Calculated properties

| Crystal | Space group | Case | Method | Remark | Result | experiment |
|---|---|---|---|---|---|---|
| La2ScGaO6 | P21/c | - | GGA-PBEsol | - | formation energy from the elements -3.19 eV/atom | - |
| O6Sr2TiZr | No. 25 | - | LDA | - | calculated band gap 2.44 eV | - |
| SnSi3Ge4 | P-43m | - | HSE06@PBE | - | calculated band gap 0.74 eV | - |
| O2SnZn | No. 99 | - | LDA | doubtful: it includes the strain energy of another functional's geometry | formation energy from the elements -1.33 eV/atom | - |
| FeNi3 | No. 139 | - | GGA-PBEsol | - | density of states N(E) averaged over approximately EF ± 0.2 eV 0.989 states/eV per atom; mean magnitude of the group velocity on the Fermi surface 2.420 10⁵ m/s; degree of spin polarisation around EF -67.18 %; maximum site-projected spin moment 2.741 μ_B | FeNi3 (Pm-3m): ordered moment 2.97 μB (for Fe, neutron diffraction) |
| AlAs4BGa2 | No. 6 | +0.75% strain applied along the [100] axis | MS2 | - | electron effective mass m* 0.21 m_0 | - |
| bismuth triselenide (Bi2Se3) | - | nanosheet | SCAN | - | calculated band gap 1.10 eV | - |
| HgCdC2O6 | R-3 | +3% biaxial strain in the (0001) plane | GGA-PBE | - | (0001) out-of-plane strain -4.346 % | - |
| CoCu | No. 187 | +1.6% [11-20] uniaxial strain, lateral dimensions fixed | GGA-PBE | - | density of states N(E) averaged over approximately EF ± 0.2 eV 0.987 states/eV per atom; mean magnitude of the group velocity on the Fermi surface 3.178 10⁵ m/s; degree of spin polarisation around EF -65.27 %; maximum site-projected spin moment 1.631 μ_B | - |
| GaInO7Zn4 | No. 194 | - | HSE03 | - | calculated band gap 2.40 eV | GaInO7Zn4 (amorphous): optical gap 2.85 eV (298 K, nominal target composition, film Zn content differs, Tauc plot) |
| AlInN6Sc4 | No. 12 | - | GGA-PBE | - | ΘD (elastic) 744.5 K | - |
| MoSSe | No. 156 | under biaxial strain of -0.5% in the (0001) plane | PBE+D3(BJ) | - | calculated min. direct gap 0.668 eV | - |